Simulation summary

Task: estimate the vdW-DF3-opt2 result for SiC in I2₁2₁2₁ (+1% biaxial strain in the (001) plane, other dimensions held).
Answer: energy difference ΔE with respect to the unstrained lattice 2.575 meV atom⁻¹ and average in-plane normal stress (+ tensile, − compressive) 3.858 GPa

Task: estimate the SevenNet-0 (machine-learned potential) result for Hf2GeN in P63/mmc.
Answer: E_form -1.2 eV/atom

Task: estimate the r2SCAN meta-GGA result for Bi₂WO₆ in Aea2 (at 4 GPa).
Answer: cell volume per atom 13 Å3/atom
In experiments on Bi2WO6 (Pca21) at ambient pressure, the volume is 13.55 Å³/atom (diffraction).

Q: What does HSE06 hybrid DFT give for Sc2PtPd in P4/mmm?
A: The elastic-constant Debye temperature T_D is 268.5 K.

Q: What does r2SCAN meta-GGA give for RbAsS₂ in Cc (+2% biaxial strain in the (010) plane)?
A: The cell parameter a is 13.39 Å, the lattice parameter b is 6.537 Å, the cell length c is 6.368 Å, the mass density is 2.803 g/cc, the avg. NN distance r_NN is 2.482 Å and the shortest bond length from Rb to its first coordination sphere is 3.281 Å.

Q: What does DFT (PBEsol) give for Ta₂WV in P4/mmm?
A: The C13 is 171.9 GPa, the C33 is 336.9 GPa, the C44 is 52.55 GPa, the polarization-averaged intraband plasma energy is 7.756 eV, the free-carrier plasma energy in the ab plane is 7.730 eV and the intraband plasma frequency ω_p (E ∥ c) is 7.807 eV.

Task: estimate the WC result for tetragonal YNbO₄ (remark: doubtful: it includes the strain energy of another functional's geometry).
Answer: E_form -3.3 eV/atom

Q: What does HSE06 hybrid DFT give for Na₂CdBr₄ in Cmmm?
A: The calculated lowest direct bandgap is 4.380 eV.